First-principles data

monoclinic rhodium telluride Rh3Te4 in C2/m, no. 12
functional: r²SCAN
mean atomic volume: 22.2 Å^3/atom

Lu2Ti1.8Sn0.2O7 in Fd-3m, no. 227, randomly mixed alloy
functional: r²SCAN
remark: The cell didn't keep the structure that is given, since the atoms of one kind of site moved 0.20 Å together, so its values are those of a distorted form
mean atomic volume: 11.6 Å^3/atom

B20 ReSi
functional: r²SCAN
mean atomic volume: 13.6 Å^3/atom
expt.: volume = 13.61 Å³/atom (diffraction)

orthorhombic intermetallic Sr3ZnAl in Cmcm, no. 63
functional: r2SCAN+rVV10
mean atomic volume: 34.6 Å^3/atom

Sn0.619Hf0.381O2 in P4_2/mnm, no. 136, randomly mixed alloy
functional: r²SCAN
mean atomic volume: 12.3 Å^3/atom

Mn2As2O7 in C2/m
functional: r2SCAN+U
mean atomic volume: 12.7 Å^3/atom
expt.: volume = 12.57 Å³/atom (295 K, diffraction)

cubic praseodymium arsenide PrAs in Fm-3m, no. 225
functional: r2SCAN+rVV10
mean atomic volume: 27.9 Å^3/atom
expt.: volume = 26.96 Å³/atom (diffraction)

monoclinic N2O3Zr3 in Cm, no. 8
functional: r²SCAN
mean atomic volume: 14.3 Å^3/atom